Computed values

Formula & Space group & System & measured & Functional & Remark & Calculated energy band gap [eV] \\
\hline
monoclinic GeP & - & - & band gap = 0.9 eV & HSE06 & - & 0.97 \\
LaGaSc2O6 & #146 & with the lattice vectors of LaGaAl2O6 & - & HSE06 & - & 6.50 \\
CdI2-type HfSe2 & - & - & band gap = 1.1 eV & HSE06 & - & 1.01 \\
In3ScN4 & P-43m & on the lattice of Y3ScN4 & - & HSE06 & - & 1.44 \\
SnCd4S4Se & #119 & - & - & LDA & - & 0.50 \\
ZrO2 & P42/nmc & -1.2% biaxial strain in the (001) plane & unstrained ZrO2 (tetragonal, P42/nmc): band gap = 5.8 eV & GW (G₀W₀@PBE) & - & 5.71 \\
NiVAs2 & #31 & uniaxially strained by +0.8% along [100] & - & PBEsol & - & 0.00 \\
AlBSb2 & - & sheet & - & PBE0@PBE & - & 1.97 \\
CsMnI3 & #194 & (0001) in-plane biaxial strain of +2% & - & HSE06 & doubtful: the k-points may have missed a band edge, or a crossing of bands & 3.96 \\
fluorite HfO2 & - & - & HfO2 (phase not stated): band gap = 5.8 eV & r²SCAN+rVV10 & - & 4.32 \\
In5AlN6 & #156 & (0001) in-plane biaxial strain of +1.5%, no out-of-plane cell relaxation & - & PBE & - & 0.00 \\
ordered Ta0.5Nb0.5N & #25 & [100], [001] shear strain component = +4.5% & - & PBEsol & - & 0.00 \\
YIn2AlN4 & Pm & - & - & GW (G₀W₀@PBEsol) & - & 1.42 \\
AlB5P6 & #189 & - & - & HSE03 & - & 0.78 \\
ZnPb3O4 & P4mm & +1% uniaxial strain along [100] & - & HSE06@PBE & - & 2.33 \\
HgO & #154 & uniaxially strained by -0.75% along [1-100] & unstrained HgO (Pnma): band gap = 2.2 eV & r²SCAN+D3(BJ)-ATM & - & 1.66 \\